{"compound": "HfVNbN3", "space_group": "Imm2", "method": "PET-MAD-S 1.6 (machine-learned potential)", "remark": "without LO-TO splitting", "top optical phonon [cm-1]": 590}
{"compound": "B2O7Sc2Sr", "space_group": "#155", "method": "MACE-MPA-0+D3(BJ) (machine-learned potential)", "remark": "without LO-TO splitting", "top optical phonon [cm-1]": 1192}
{"compound": "CdZn3SeTe3", "space_group": "Pmm2", "method": "Stillinger-Weber (force field)", "remark": "without LO-TO splitting", "top optical phonon [cm-1]": 299}
{"compound": "PdScSn", "space_group": "#216", "system": "lattice fixed to that of ThPdSn", "method": "LDA", "remark": "without LO-TO splitting", "top optical phonon [cm-1]": 142}
{"compound": "Cd3S2Te", "space_group": "P3m1", "system": "-3% biaxial strain in the (0001) plane, other dimensions held", "method": "CHGNet 0.3.0 (machine-learned potential)", "remark": "without LO-TO splitting", "top optical phonon [cm-1]": 263}
{"compound": "HgCd5Se2Te4", "space_group": "P3m1", "method": "Stillinger-Weber (force field)", "remark": "without LO-TO splitting", "top optical phonon [cm-1]": 237}
{"compound": "hcp cadmium", "system": "biaxial ε∥ = -4.5%, (0001) plane", "method": "PET-OMAD-S (machine-learned potential)", "remark": "without LO-TO splitting", "top optical phonon [cm-1]": 104}
{"compound": "Sc2Te3 (scandium(III) telluride)", "space_group": "#15", "system": "biaxial ε∥ = +3%, (001) plane", "method": "PBEsol", "remark": "without LO-TO splitting", "top optical phonon [cm-1]": 224}
{"compound": "ordered Ga0.75Al0.25P", "space_group": "#156", "system": "under uniaxial strain of -2% in the [0001] direction", "method": "PBEsol", "remark": "without LO-TO splitting", "top optical phonon [cm-1]": 455}
{"compound": "CsLi2CuO2", "space_group": "I4/mmm", "method": "MACE-MPA-0 (machine-learned potential)", "remark": "without LO-TO splitting", "top optical phonon [cm-1]": 605}
{"compound": "Ag2O4SnZn", "space_group": "#164", "method": "MACE-MPA-0 (machine-learned potential)", "remark": "without LO-TO splitting", "top optical phonon [cm-1]": 537}
{"compound": "AuMn2NiSb2", "space_group": "#189", "method": "PET-OMat-S (machine-learned potential)", "remark": "without LO-TO splitting", "top optical phonon [cm-1]": 231}
{"compound": "Bi3SbSe6", "space_group": "R-3m", "method": "PBE+D3(BJ)", "remark": "without LO-TO splitting", "top optical phonon [cm-1]": 187}
{"compound": "CuInSe2 (copper indium diselenide)", "space_group": "#115", "method": "vdW-DF2", "remark": "without LO-TO splitting", "top optical phonon [cm-1]": 179, "experiment": "CuInSe2 (I-42d): highest zone-centre phonon 212 cm⁻¹ (unpolarised far-infrared reflectivity)"}
{"compound": "Cu4Ni3", "space_group": "#12", "method": "PET-OMat-S (machine-learned potential)", "remark": "without LO-TO splitting", "top optical phonon [cm-1]": 276}
{"compound": "tetragonal tungsten trioxide", "space_group": "#130", "method": "PBEsol", "remark": "without LO-TO splitting", "top optical phonon [cm-1]": 1060}
{"compound": "MnO6Sr2V", "space_group": "#123", "method": "PET-OMat-S (machine-learned potential)", "remark": "without LO-TO splitting", "top optical phonon [cm-1]": 573}
{"compound": "O3-NaO2Sc", "space_group": "#166", "system": "under uniaxial strain of -1.2% in the [0001] direction", "method": "PET-MAD-S 1.6+D3(BJ) (machine-learned potential)", "remark": "without LO-TO splitting", "top optical phonon [cm-1]": 543}
{"compound": "Cr2HfN3", "space_group": "#139", "method": "MACE-MPA-0 (machine-learned potential)", "remark": "without LO-TO splitting", "top optical phonon [cm-1]": 434}
{"compound": "GaInMg", "space_group": "#119", "method": "PET-MAD-S 1.6 (machine-learned potential)", "remark": "without LO-TO splitting", "top optical phonon [cm-1]": 235}
{"compound": "HfNbNi2", "space_group": "#123", "system": "9 GPa", "method": "PET-OMat-S (machine-learned potential)", "remark": "without LO-TO splitting", "top optical phonon [cm-1]": 217}
{"compound": "C2CdGaSc", "space_group": "#115", "method": "PBE", "remark": "without LO-TO splitting", "top optical phonon [cm-1]": 432}
{"compound": "ordered Ga0.5Al0.5As0.5Sb0.5", "space_group": "#156", "system": "uniaxial strain ∥ [1-100]: +3.6%, transverse dimensions constant", "method": "PBE", "remark": "without LO-TO splitting", "top optical phonon [cm-1]": 333}
{"compound": "Ga4Ru3", "space_group": "#12", "method": "PET-MAD-S 1.6 (machine-learned potential)", "remark": "without LO-TO splitting", "top optical phonon [cm-1]": 260}